crystal	symmetry	system	theory	remark	result	measured
PbSrTi2O6	#38	at the lattice parameters of BaSrTi2O6	mBJ	-	calculated band gap 2.86 eV	Pb0.5Sr0.5TiO3 (alloy): optical gap 3.55 eV (film)
MgCu4Sn	F-43m	-2% uniaxial strain along [110]	DFT-PBEsol	-	density of states within about 0.2 eV of the Fermi energy 0.152 states/eV per atom; ΔE vs. the undeformed cell 3.269 meV atom⁻¹; uniaxial tensile stress (negative in compression) -3.624 GPa	-
HfNi2Si2	#139	+0.8% equibiaxial strain in (001)	PET-OMat-S (machine-learned potential)	-	average volume per atom 13.6 Å³/atom	-
MgGeN2	#166	at the lattice parameters of MgSnN2	PET-OMat-S+D3(BJ) (machine-learned potential)	-	c44 69.41 GPa; ν (Hill average) 0.198; v_L (polycrystal) 5.781 km s⁻¹; transverse sound velocity v_t of the polycrystalline aggregate 3.547 km s⁻¹; Debye temperature (elastic) 521.0 K	-
Al2Ga2NP3	R3m	at 6 GPa	mBJ	-	calculated lowest direct bandgap 0.639 eV	-
RhPt	#166	-	DFT-PBEsol	-	lattice parameter a 2.728 Å; c lattice constant 13.28 Å; theoretical density 17.35 g/cm3; average nearest-neighbor distance 2.716 Å; minimum first-shell distance around Rh 2.716 Å; longest Rh–X distance (X = first-shell neighbor) 2.728 Å	-
GeSi3O8	C2	on the lattice of SnSi3O8	DFT-PBEsol	-	average nearest-neighbor distance 1.633 Å; mean distance d_avg of the 4 nearest atoms from the Ge site 1.742 Å	-
TiTaSiGe	#47	-1% equibiaxial strain in (001)	DFT-PBE	-	lattice parameter a 3.575 Å; cell length b 4.618 Å; c lattice constant 7.649 Å; theoretical density 8.666 g/cm3; average nearest-neighbor distance 2.603 Å; minimum first-shell distance around Ti 2.586 Å	-
wurtzite HgTe	#186	-	DFT (LDA)	-	average volume per atom 33.6 Å³/atom	HgTe (F-43m): volume 33.50 Å³/atom (diffraction)
SnSiTe	#129	+0.8% equibiaxial strain in (001)	r²SCAN+rVV10	-	lattice parameter a 3.763 Å; c lattice constant 10.69 Å; theoretical density 6.017 g/cm3; average nearest-neighbor distance 2.904 Å; minimum first-shell distance around Te 3.025 Å; longest Te–X distance (X = first-shell neighbor) 3.025 Å	-
HfZr3O8	#115	+0.8% axial strain in the [110] direction	DFT-PBE	doubtful	harmonic mean of the directional hole effective masses 1.627 m₀	-
SrBrI	#156	-	optB88-vdW	-	G_VRH 7.23 GPa; E_VRH 18.59 GPa; c11 31.10 GPa; c12 9.51 GPa; c13 9.38 GPa	-